Q: What does HSE06 give for BiSbTe3 in R3m?
A: The computed least direct gap is 0.64 eV and the computed band gap with spin-orbit coupling is 0.06 eV.

Task: estimate the HSE06 result for elpasolite CLYC.
Answer: computed least direct gap 6.33 eV
When Cs2LiYCl6 (Fm-3m) is measured, the band gap is 7.5 eV (estimate from optical spectroscopy).

Task: estimate the HSE06 result for pyrite-type ZnSe2 in Pa-3.
Answer: computed least direct gap 1.93 eV

Task: estimate the HSE06 result for CaV2O6 (calcium metavanadate) in C2/m.
Answer: computed least direct gap 4.53 eV

Q: What does HSE06 give for LiUO2(PO4)·4H2O in P4/n?
A: The computed least direct gap is 4.86 eV.

Task: estimate the HSE06 result for scheelite-type barium tungstate in I4_1/a.
Answer: computed least direct gap 6.36 eV and computed band gap with spin-orbit coupling 6.27 eV

Q: What does HSE06 give for Li6ZnCl8 in Fm-3m?
A: The computed least direct gap is 6.05 eV.

Q: What does r2SCAN+U give for 12R-Rb2LiFeF6?
A: The computed least direct gap is 3.50 eV.

Q: What does HSE06 give for P2TeSe2 in C2/m?
A: The computed least direct gap is 1.21 eV.

Q: What does HSE06 give for chalcopyrite cadmium silicon arsenide?
A: The computed least direct gap is 1.43 eV and the computed band gap with spin-orbit coupling is 1.39 eV.
Measurements on it find a band gap of 1.55 eV and a band gap of 1.55 eV (chalcopyrite, 298 K, direct).

Q: What does HSE06 give for rock-salt SrS in Fm-3m?
A: The computed least direct gap is 3.99 eV.
When it is measured, the smallest direct gap is 4.83 eV (NaCl structure, 2 K, at X).

Task: estimate the HSE06 result for sulvanite-type copper tantalum telluride.
Answer: computed least direct gap 2.28 eV

Q: What does HSE06 give for chalcopyrite magnesium germanium phosphide?
A: The computed least direct gap is 2.07 eV and the computed band gap with spin-orbit coupling is 2.07 eV.
As measured, MgGeP2 (sphalerite, F-43m) has a band gap of 2.0 eV.

Task: estimate the r2SCAN+rVV10 result for NbVF6 in R-3.
Answer: computed least direct gap 0.37 eV

Q: What does HSE06 give for Cs3AlTe3 in P2_1/c?
A: The computed least direct gap is 3.15 eV.

Task: estimate the HSE06 result for orthorhombic BaSi2 in Pnma.
Answer: computed least direct gap 1.34 eV
Experiment gives BaSi2 (Pnma) a smallest direct gap of 1.39 eV (film, 500 nm, 295 K, direct absorption edge from photocurrent spectrum).

Q: What does HSE06 give for BaPb2Cl6 in P-31m?
A: The computed least direct gap is 4.58 eV and the computed band gap with spin-orbit coupling is 3.95 eV.

Q: What does HSE06 give for GaP (gallium phosphide)?
A: The computed least direct gap is 2.87 eV.
Experiment gives it a smallest direct gap of 2.8 eV.

Task: estimate the HSE06 result for CaLaMgTaO6 in Pc.
Answer: computed least direct gap 5.90 eV and computed band gap with spin-orbit coupling 5.83 eV

Task: estimate the HSE06 result for defect chalcopyrite cadmium gallium selenide.
Answer: computed least direct gap 2.40 eV and computed band gap with spin-orbit coupling 2.25 eV
Measurements on it find a smallest direct gap of 2.43 eV (optical absorption) and a band gap of 2.43 eV.

Task: estimate the HSE06 result for BaPtH6 in R-3m.
Answer: computed least direct gap 3.74 eV

Task: estimate the HSE06+D3 result for TlTaS3 in Pnma.
Answer: computed least direct gap 0.74 eV, density 7.28 g/cm³ and energy above competing phases -10 meV/atom
Measurements on TlTaS3 (Pnma) find a band gap of 0.78 eV (chain structure of edge-sharing double octahedra, powder, optical measurement).

Task: estimate the HSE06 result for CaAgF3 in R3c.
Answer: computed least direct gap 4.38 eV

Task: estimate the HSE06 result for Sr2AsF in Pmmn.
Answer: computed least direct gap 1.31 eV

Q: What does r2SCAN+rVV10 give for orthorhombic sulfur (no spin)?
A: The computed least direct gap is 2.41 eV.

Task: estimate the HSE06 result for TlYSe2 in R-3m.
Answer: computed least direct gap 2.58 eV and computed band gap with spin-orbit coupling 1.62 eV

Q: What does HSE06 give for SrLaMnSbO6 in Pc?
A: The computed least direct gap is 3.25 eV.

Task: estimate the HSE06 result for HgInPSe in R3m.
Answer: computed least direct gap 0.60 eV and computed band gap with spin-orbit coupling 0.50 eV

Task: estimate the HSE06 result for ordered GeSe0.75S0.25 in P-1.
Answer: computed least direct gap 1.45 eV

Q: What does HSE06 give for (NH4)2(HSO4)(H2PO4) in P2_1?
A: The computed least direct gap is 7.22 eV.

Q: What does HSE06 give for NaSnF5 in C2/c?
A: The computed least direct gap is 6.96 eV.

Task: estimate the HSE06 result for MnV2O5 in Cmcm.
Answer: computed least direct gap 3.60 eV, density 3.73 g/cm³ and energy above competing phases -26 meV/atom